Computed values

According to a Pourbaix diagram (r²SCAN, with tabulated energies of ions and oxides), delafossite copper gallium oxide has a worst-case fractional loss of atoms except O and H by dissolution or volatilisation at pH 1 for potentials from −0.7 to 0.7 V of 100 %, a PBR based on oxygen-containing solid products at the largest decomposition driving force (pH 1, −0.7 to 0.7 V) of 0.0 and a largest thermodynamic driving force for aqueous decomposition at pH 1 over the −0.7 to 0.7 V potential window of 0.48 eV/atom.
At the a Pourbaix diagram (r²SCAN, with tabulated energies of ions and oxides) level, BiTaO3Se (space group P2_1/m, No. 11) shows a worst-case fractional loss of atoms except O and H by dissolution or volatilisation at pH 1 for potentials from −0.7 to 0.7 V of 33 %, a PBR based on oxygen-containing solid products at the largest decomposition driving force (pH 1, −0.7 to 0.7 V) of 0.0 and a largest thermodynamic driving force for aqueous decomposition at pH 1 over the −0.7 to 0.7 V potential window of 0.51 eV/atom.
According to a Pourbaix diagram (r²SCAN, with tabulated energies of ions and oxides), NdBi2AuO4 (space group P4/mmm, No. 123) has a worst-case fractional loss of atoms except O and H by dissolution or volatilisation at pH 1 for potentials from −0.7 to 0.7 V of 75 %, a PBR based on oxygen-containing solid products at the largest decomposition driving force (pH 1, −0.7 to 0.7 V) of 0.0 and a largest thermodynamic driving force for aqueous decomposition at pH 1 over the −0.7 to 0.7 V potential window of 0.93 eV/atom.
According to a Pourbaix diagram (r²SCAN, with tabulated energies of ions and oxides), K2PdSe2 (space group Immm) has a worst-case fractional loss of atoms except O and H by dissolution or volatilisation at pH 1 for potentials from −0.7 to 0.7 V of 80 %, a PBR based on oxygen-containing solid products at the largest decomposition driving force (pH 1, −0.7 to 0.7 V) of 0.0 and a largest thermodynamic driving force for aqueous decomposition at pH 1 over the −0.7 to 0.7 V potential window of 0.72 eV/atom.
According to a Pourbaix diagram (r²SCAN+rVV10, with tabulated energies of ions and oxides), IrAsTe (space group P2_13, No. 198) has a worst-case fractional loss of atoms except O and H by dissolution or volatilisation at pH 1 for potentials from −0.7 to 0.7 V of 67 %, a PBR based on oxygen-containing solid products at the largest decomposition driving force (pH 1, −0.7 to 0.7 V) of 0.0 and a largest thermodynamic driving force for aqueous decomposition at pH 1 over the −0.7 to 0.7 V potential window of 0.56 eV/atom.
According to a Pourbaix diagram (r²SCAN+rVV10, with tabulated energies of ions and oxides), IrSbTe (space group P213) has a worst-case fractional loss of atoms except O and H by dissolution or volatilisation at pH 1 for potentials from −0.7 to 0.7 V of 33 %, a PBR based on oxygen-containing solid products at the largest decomposition driving force (pH 1, −0.7 to 0.7 V) of 0.6 and a largest thermodynamic driving force for aqueous decomposition at pH 1 over the −0.7 to 0.7 V potential window of 0.47 eV/atom.